First-principles data

DFT (r2SCAN) run on (21-31)-oriented Ni4Ga3Si surface (R3) (remark: on the NiGa side of (21−31), next to Ni) finished: r2SCAN activation energy for dissociation of adsorbed H2 = 0.12 eV, dissociative chemisorption energy of H2 with fragments on neighbouring sites at the r²SCAN level = -0.52 eV, r2SCAN saddle-point energy for H2 dissociation = -0.36 eV
DFT (r2SCAN) run on RuO4 (P-43n), (211) surface finished: E_surf = 0.07 J/m^2
r²SCAN+rVV10 run on LaFeB (P4/nmm) finished: average volume per atom = 18.3 Å^3/atom
DFT (r2SCAN) run on (20-21)-oriented YMgPd surface (P-62m) finished: E_surf = 1.13 J/m^2
DFT (r2SCAN) run on ScNbN2 (P63/mmc) finished: calculated density = 6.38 g cm⁻³, energy relative to competing phases = -104 meV/atom, cohesive energy = 6.88 eV atom⁻¹
DD-r²SCANH with spin-orbit coupling run on Sr5Si2N6 (P212121) finished: DD-r2SCANH minimum direct gap minus fundamental gap = 0.00 eV
DFT (r2SCAN) run on La3B2N5 (P21/c) finished: formation energy = -1.58 eV atom⁻¹
DFT (r2SCAN) run on ZrTi3As2 (I4mm) finished: calculated density = 6.29 g cm⁻³, energy relative to competing phases = 19 meV/atom, total density of states (TDOS) at E_F = 0.51 per eV per atom
r²SCANh run on AgSbTe (Pnma) finished: average volume per atom = 33.3 Å^3/atom
r²SCAN+rVV10 run on YPd3Al2 (Imma) finished: bulk modulus B = 131 GPa
r²SCAN+rVV10 run on alpha-Se4N4 finished: theoretical energy gap = 2.05 eV
HSEsol run on AgCuS (Cmcm) finished: theoretical E_g (direct) = 1.22 eV, theoretical E_g (with SOC) = 1.13 eV, calculated density = 6.22 g cm⁻³, energy relative to competing phases = -13 meV/atom [experiment: density 6.194 g/cm³ (stromeyerite, X-ray density); AgCuS (room-temperature orthorhombic (beta), Cmc21): band gap 0.9 eV (optical diffuse reflectance)]
r²SCAN+rVV10 run on GdScO3 (Pnma) finished: average volume per atom = 12.4 Å^3/atom [experiment: volume 12.47 Å³/atom (diffraction)]
an optimally tuned hybrid (PBE-based) run on Sr3Ga2O6 (I4/mmm) finished: optimally tuned short-range exact-exchange fraction = 27.3 %, Wannier spread Ω of the orbital used for tuning = 1.22 Å²
DFT (r2SCAN) run on IrBiSb (P21/c) finished: total magnetic moment per atom = 0.00 μB/atom
DFT (r2SCAN) run on InAsTe3 (P21/m), (001) surface finished: ionization potential (IP) = 5.33 eV